Simulation summary

HSE12s predicts that the (11-20) surface of KCaBiI6 [P312] (11.8 Å film) has an ionization energy of 6.87 eV.
EV93 gives the (10-10) face of TaWCo4 [P-3m1] (t_film = 4.0 Å) a net magnetic moment of 0.47 μB/atom.
DFT-HSE06 predicts that the (100) surface of AgCd2GaSe4 [I-42m] (6.0 Å film) has an ionization energy of 6.32 eV.
r2SCAN+D3(BJ) gives Yb3LuO4Cl4 [Pm] a hole mass (harmonic mean over directions) of 2.042 m_e and an energy of mixing from YbOCl and LuOCl in the R-3m structure of -0.125 meV/atom.
vdW-DF3-opt2 gives niobium ditelluride [Cm] a theoretical band gap of 0.00 eV. Measurements on NbTe2 (C2/m) find a band gap of 0 eV (a metal, no gap).
HSE12s gives a cadmium-on-silver substitution (site 1 of 2) in Ba2Ag [P31m] (substituted fraction x = 1/9) a density of states within about 0.4 eV of the Fermi level of 1.068 states/eV per atom.
PET-OMat-S (machine-learned potential) predicts that the (100) face of PtNi8 [I4/mmm] (t_film = 3.7 Å) has a surface energy of 2.25 J/m2.
HISS predicts that a zinc-on-aluminum substitution (next to 6 Al, 5 Pt and 2 Rh) in RhPt3Al4 [R3] (substituted fraction x = 1/16) has a density of states within about 0.4 eV of the Fermi level of 0.356 states/eV per atom.
SOGGA gives a neutral selenium vacancy (site 3 of 5) in SnGe7Se7Te [Pmm2] (32-atom supercell) a theoretical gap between filled and empty levels of 0.000 eV.
PET-OMat-S (machine-learned potential) gives Li9Mg2CoO3 [P-3m1] a bulk modulus of 39 GPa.
DFT-r2SCAN predicts that a rhenium-on-germanium substitution (site 2 of 2) in α-germanium nitride (substituted fraction x = 1/12) (remark: doubtful) has a theoretical widest gap near the Fermi level of 1.412 eV.
DFT-r2SCAN predicts that the (100) face of Pt8Al [I4/mmm] (t_film = 8.3 Å) has a mean distance to the nearest neighbour of 2.670 Å, a distance between the film's outermost nuclei of 6.794 Å and a shortest distance between two atoms of 2.629 Å.
CAM-B3LYP gives a hydrogen-on-oxygen substitution (next to 2 Sc and 1 Ta) in wolframite-type scandium tantalate (substituted fraction x = 1/16) (remark: doubtful) a theoretical widest gap near the Fermi level of 4.820 eV.
DFT-PBEsol gives a neutral magnesium vacancy (site 1 of 3) in Mg2ZrPt3 [P-3m1] (vs. pure elements, 36 atoms/cell) a formation energy of 2.88 eV.
DFT-PBEsol gives the (11-20) surface of Nb4AuAlC2 [P-6m2] (6.2 Å film) (remark: doubtful: the cells may differ in a second way, such as a distortion that only some of them made, so their differences needn't come from the stated change) a density of states within about 0.2 eV of the Fermi level of 0.529 states/eV per atom.
DFT-r2SCAN gives Os substituting for Fe (6-fold site) in Fe3O4 [I41/amd] (1 in 12) (remark: doubtful) a substitution energy of 2.43 eV.
MS2 predicts that hexagonal titanium diboride has a density of states within about 0.4 eV of the Fermi level of 0.141 states/eV per atom.
DFT-r2SCAN gives a neutral nickel vacancy in SrVNiAs2 [I-4m2] (vs. pure elements, 25 atoms/cell) a formation energy of 1.07 eV.
revTPSS gives an oxygen-on-hydrogen substitution (site 1 of 2) in CsMgH3 [R-3m] (11.1% O doping) a theoretical widest gap near the Fermi level of 3.554 eV and a theoretical gap between filled and empty levels of 0.000 eV.
DFT-r2SCAN predicts that Al substituting for In in La2Pt2In [P4/mbm] (1 in 6) has a density of states within about 0.4 eV of the Fermi level of 0.605 states/eV per atom.
HSE03 gives a neutral Ge vacancy (site 1 of 4) in SnGe4S4Te [Cm] (30-atom cell) a theoretical widest gap near the Fermi level of 0.392 eV and a theoretical gap between filled and empty levels of 0.000 eV.
DFT-HSE06 gives a hafnium-on-titanium substitution in TiPt5P [P4/mmm] (substituted fraction x = 1/4) a density of states within about 0.4 eV of the Fermi level of 0.376 states/eV per atom.
DFT-r2SCAN predicts that AuCuTeSe3 [P2_1/m] has a lattice constant a of 4.753 Å, a lattice constant b of 7.524 Å and a lattice constant c of 8.284 Å.
DFT-PBEsol predicts that CsAuTe2Se [C2/c] has a mean electron effective mass of 0.17 m_e.
DFT-HSE06 predicts that the (110) face of GaAlNP [Pmc2_1] (t_film = 15.2 Å) has a theoretical band gap of 1.80 eV.
DFT-r2SCAN predicts that the (100) face of AgPS [Pnma] (t_film = 17.7 Å) has a surface energy of 0.27 J/m2.
PET-OMat-S (machine-learned potential) gives Ca3Mg2In3 [Immm] a volume of 27.0 Å³/atom.
DFT-PBEsol gives Ruddlesden-Popper SrGd2Al2O7 a largest spin moment on one atom of 6.852 μB.
QSGW predicts that BaCaScTaO6 [F-43m] has a theoretical band gap of 6.08 eV.
DFT-PBEsol predicts that TiRuCoAl [F-43m] (remark: doubtful) has a density of states within about 0.2 eV of the Fermi level of 0.085 states/eV per atom.
DFT-r2SCAN gives Ca4Pt4SiGe3 [R3] a volume of 22.1 Å³/atom.
DFT-HSE06 predicts that MoInO4 [P2_1/c] has a theoretical widest gap near the Fermi level of 1.711 eV, a theoretical gap between filled and empty levels of 1.711 eV and a largest spin moment on one atom of 0.571 μB.